Task: estimate the optB88-vdW result for trigonal HfZr3S7Se in P3m1, no. 156 (at p = 4.5 GPa).
Answer: calculated direct gap Eg,dir 0.987 eV

Q: What does PBE+D3(BJ) give for rhombohedral In2GaAlO6 in R3, no. 146 (uniaxial [0001] strain of +2.25%)?
A: The calculated direct gap Eg,dir is 1.956 eV.

Q: What does HSE06@PBE give for In2BAlN4 in I-4?
A: The calculated direct gap Eg,dir is 2.603 eV.

Q: What does PBEsol+D3 give for trigonal In3GaSe3S in P3m1, no. 156 (at p = 8 GPa)?
A: The calculated direct gap Eg,dir is 0.879 eV.

Task: estimate the GW (G0W0@PBE) result for La2O2Se in P-3m1.
Answer: calculated direct gap Eg,dir 4.295 eV

Task: estimate the PBEsol+D3(BJ) result for orthorhombic Ga4P2AsSb in Amm2, no. 38 (remark: doubtful: the gap is so narrow that the bands may be crossed or inverted).
Answer: calculated direct gap Eg,dir 0.018 eV

Experiment gives unstrained GaP (zincblende, F-43m) a smallest direct gap of 2.8 eV (Γ15v to Γ1c).
Q: What does GLLB-SC give for zinc-blende GaP in F-43m, no. 216 ((110)-plane biaxial strain: +2%, cell clamped out of plane)?
A: The calculated direct gap Eg,dir is 2.481 eV.

Measurements on GaTe0.5Se0.5 (alloy, monoclinic, C2/m) find a band gap of 1.8 eV (nanostructure, photoluminescence).
Q: What does LDA give for trigonal Ga2TeSe in P-3m1, no. 164 ((0001)-plane biaxial strain: +2%, cell clamped out of plane) (remark: doubtful: the gap is so narrow that the bands may be crossed or inverted)?
A: The calculated direct gap Eg,dir is 0.019 eV.

Q: What does HSE06@PBE give for rhombohedral PbSiC2 in R3m, no. 160?
A: The calculated direct gap Eg,dir is 1.447 eV.

Task: estimate the HSE06@PBE result for orthorhombic Si2As2O in Cmc2_1, no. 36 ((100) in-plane biaxial strain of -2.25%).
Answer: calculated direct gap Eg,dir 1.742 eV

Task: estimate the HSE06@PBE result for monoclinic ZrCl4 in P2/c, no. 13.
Answer: calculated direct gap Eg,dir 5.210 eV

Q: What does WC give for a nanosheet of TlBr?
A: The calculated direct gap Eg,dir is 2.922 eV.

Q: What does PBEsol give for rhombohedral Ga5AlP6 in R3, no. 146?
A: The calculated direct gap Eg,dir is 1.411 eV.

Task: estimate the LDA result for orthorhombic Sc2AlN3 in Immm, no. 71 ((001) in-plane biaxial strain of +1.5%).
Answer: calculated direct gap Eg,dir 1.520 eV

Task: estimate the LDA result for orthorhombic Sr2OCl2 in Cmmm, no. 65 (constrained to the Sr2OBr2 lattice).
Answer: calculated direct gap Eg,dir 3.412 eV

Task: estimate the HSE06 result for orthorhombic HfSn3O8 in C222, no. 21.
Answer: calculated direct gap Eg,dir 4.258 eV

Q: What does TASK give for rhombohedral TiSiC2 in R3m, no. 160 (uniaxial [0001] strain of +2%)?
A: The calculated direct gap Eg,dir is 1.905 eV.

Q: What does SCAN give for monoclinic Zn2Ge2AsP3 in C2, no. 5 (at p = 3 GPa)?
A: The calculated direct gap Eg,dir is 1.452 eV.

Task: estimate the HSE06@PBE result for monoclinic Sn2Ge3SiN8 in C2/m, no. 12 (uniaxial [100] strain of +1.6%).
Answer: calculated direct gap Eg,dir 2.124 eV

As measured, Se (P3221) at ambient pressure has a smallest direct gap of 1.95 eV (at an unstated temperature).
Q: What does HSE06@PBE give for trigonal Se in P3_221, no. 154 (at p = 1 GPa)?
A: The calculated direct gap Eg,dir is 0.912 eV.

Q: What does GW (G0W0@PBE) give for cristobalite-like BPO4?
A: The calculated direct gap Eg,dir is 10.69 eV.

Task: estimate the HSE03 result for a nanosheet of MoSe2.
Answer: calculated direct gap Eg,dir 1.897 eV

In the lab, La2Ti2O7 (monoclinic perovskite, P21) shows a band gap of 3.8 eV.
Task: estimate the PBE result for orthorhombic La2Ti2O7 in Cmc2_1, no. 36.
Answer: calculated direct gap Eg,dir 3.094 eV

Q: What does GW (G0W0@PBE) give for LiZnPO4 in I-4?
A: The calculated direct gap Eg,dir is 8.001 eV.

Measurements on CsCu2Br3 (Cmcm) find an optical gap of 3.89 eV (powder, photoluminescence excitation peak at room temperature).
Task: estimate the HSEsol result for orthorhombic CsCu2Br3 in Cmcm, no. 63.
Answer: calculated direct gap Eg,dir 3.247 eV

Task: estimate the RPBE result for cubic Sr2SnTiO6 in Fm-3m, no. 225 (uniaxial [110] strain of -1.2%).
Answer: calculated direct gap Eg,dir 3.207 eV

Task: estimate the GFN1-xTB (tight binding) result for rhombohedral GeSi7 in R3m, no. 160 ((0001) in-plane biaxial strain of -1.5%).
Answer: calculated direct gap Eg,dir 1.013 eV

Q: What does HSE06@PBE give for Li2HfO3 in C2/c?
A: The calculated direct gap Eg,dir is 6.268 eV.

Task: estimate the GW (G0W0@PBE) result for Al3P2As in P3m1.
Answer: calculated direct gap Eg,dir 3.267 eV

In the lab, unstrained GaN (P63mc) shows a band gap of 3.5 eV (bulk).
Task: estimate the GW (G0W0@PBEsol) result for alpha-GaN ((10-10) in-plane biaxial strain of +2.4%).
Answer: calculated direct gap Eg,dir 2.357 eV

Task: estimate the GW (G0W0@PBE) result for monoclinic SnPtS4 in C2/m, no. 12 ((001)-plane biaxial strain: +3%, cell clamped out of plane).
Answer: calculated direct gap Eg,dir 1.953 eV

Task: estimate the PBE0@PBE result for In4Se3S in P3m1 (-2.4% biaxial strain in the (0001) plane).
Answer: calculated direct gap Eg,dir 2.148 eV